DFT results

- KTaO₃ (potassium tantalate) [R3̄]: LDA relative permittivity ε_r (electronic contribution, averaged over directions) 3.572, orientationally averaged refractive index in the long-wavelength limit 1.890, birefringence Δn (n_e − n_o) -0.271; vs expt.: KTaO3 (Pm-3m): electronic permittivity = 4.3 (single crystal, infrared reflectivity); KTaO3 (cubic, Pm-3m): refractive index = 2.24 (single crystal, at 623 nm)
- MgAl₂SnO₆ [P3̄m1]: r²SCAN+D3(BJ) directional harmonic mean hole mass ⟨1/m_h*⟩⁻¹ 1.368 mₑ
- Sr₂ScNbO₆ [C2/m]: r2SCAN ΔH_f -3.43 eV atom⁻¹
- ZrPdGeSi [Pmn2₁]: PET-OMat-S (machine-learned potential) average volume per atom 16.9 Å^3/atom
- InAlN₂ [R3m]: RS-DDH calculated lowest direct bandgap 1.840 eV; vs expt.: Al0.5In0.5N (alloy, wurtzite, P63mc): optical gap = 2.56 eV (film, sputtered on sapphire, degenerate n-type 10^20-10^21 cm-3, Burstein-Moss shifted)
- CaZn4SeTe4 [Imm2]: TASK effective mass of electrons 0.21 mₑ
- Ag4Sn [C2/m]: PBEsol+SOC electronic DOS in a window of about ±0.2 eV centered on the Fermi energy 0.275 states/eV per atom
- MoPd₃ [P6₃/mmc]: TPSS electronic DOS in a window of about ±0.2 eV centered on the Fermi energy 0.900 states/eV per atom
- IrAg₇ [Fm3̄m], biaxial ε_∥ = -1.5%, (001) plane: CHGNet 0.3.0 (machine-learned potential) (remark: without LO-TO splitting) highest optical phonon frequency at Γ 174 cm-1
- Nb₅Cr [Cmmm], biaxial ε_∥ = -3.6%, (010) plane: HSE06 average volume per atom 16.6 Å^3/atom
- InCdBiBr₅Cl [P1]: PBEsol directional harmonic mean hole mass ⟨1/m_h*⟩⁻¹ 0.645 mₑ, polycrystalline shear modulus in the Voigt-Reuss-Hill approximation 5.33 GPa, Hill-averaged Young's modulus 14.42 GPa, maximum zone-centre phonon frequency ω_max of the modelled cell 192.0 cm-1, ΔE_mix vs. P312 InCdBiCl₆ and P312 InCdBiBr₆ 0.542 meV/atom, polycrystalline Poisson's ratio ν (Hill average) 0.352
- Mg₃Sn₂Se₅ [R3̄m]: r²SCAN+D3(BJ)-ATM ΔH_f -1.01 eV atom⁻¹
- In3AlP2Sb2 [P3m1]: PBEsol polycrystalline shear modulus in the Voigt-Reuss-Hill approximation 25.57 GPa, Hill-averaged Young's modulus 66.38 GPa, stiffness matrix element C11 90.88 GPa, stiffness matrix element C12 40.36 GPa, stiffness matrix element C13 29.75 GPa, stiffness matrix element C33 112.3 GPa
- wurtzite beryllium sulfide, biaxial ε_∥ = +1.5%, (112̄0) plane: PBEsol (remark: without LO-TO splitting) highest optical phonon frequency at Γ 592 cm-1
- Cs₂Pd₂PtSe₄ [Fmmm]: r2SCAN (remark: doubtful) directional harmonic mean hole mass ⟨1/m_h*⟩⁻¹ 2.797 mₑ
- GaAl₃N₄ [P4̄m2], -3.6% (001) biaxial strain, out-of-plane dimension fixed: HSE06 calculated VBM–CBM gap 4.39 eV; vs expt.: Al0.75Ga0.25N (alloy, wurtzite, P63mc): band gap = 5.25 eV (film, 300 K, deep-UV photoluminescence)
- Hf₄SnC₂As [P6̄m2]: HSE06 calculated VBM–CBM gap 0.00 eV
- Rb₂BaSn₂Te₄ [C2/m]: r2SCAN effective mass of electrons 0.26 mₑ
- GaAl₃P₃N [Pmm2]: PBEsol (remark: doubtful) relative permittivity ε_r (electronic contribution, averaged over directions) 9.274, orientationally averaged refractive index in the long-wavelength limit 3.045
- TiCu₂Si [P4/mmm]: SevenNet-l3i5 (machine-learned potential) stiffness matrix element C44 50.97 GPa, polycrystalline Poisson's ratio ν (Hill average) 0.341, aggregate compressional wave velocity V_P 5.354 km/s, aggregate shear-wave velocity V_S 2.631 km/s, Debye temperature (elastic) 370.6 K
- CaPdAgZn [R3m]: r2SCAN resistivity ρ at 300 K 9.2 μΩ cm
- Hf₂CrN₃ [Immm], biaxial ε_∥ = -0.75%, (001) plane: AM05 electronic DOS in a window of about ±0.2 eV centered on the Fermi energy 0.307 states/eV per atom, spin polarization near the Fermi level -21.55 %, largest single-site spin moment (m_max) 2.343 μB
- Ca₂Mg₃Au [R3̄m]: HSE06 calculated VBM–CBM gap 0.00 eV
- LiBa₂CuBi₂ [P6̄m2]: PBEsol B_0 36 GPa
- CoPdNi4 [Cmmm], +0.75% biaxial strain in the (001) plane: PBEsol magnetization M 0.79 Bohr magnetons per atom
- ZnHg₅Se₄Te₂ [P3m1]: optPBE-vdW B_0 39 GPa
- WCoGe [P6₃mc]: SOGGA11 electronic DOS in a window of about ±0.2 eV centered on the Fermi energy 0.830 states/eV per atom
- K2CdGeSe4 [I-42m]: PET-OMat-S (machine-learned potential) average volume per atom 29.1 Å^3/atom
- TiVTa₆ [P4/mmm]: PBEsol resistivity ρ at 300 K 28.2 μΩ cm
- Ir₂PtCuAl₂ [C2]: SOGGA11 electronic DOS in a window of about ±0.2 eV centered on the Fermi energy 0.481 states/eV per atom
- In3BN2P2 [P-4m2]: r2SCAN frequency of the lowest Γ-point optical mode (negative values denote imaginary frequencies) 73.01 cm-1
- CaZnGeH [P4/nmm]: r2SCAN ΔH_f -0.45 eV atom⁻¹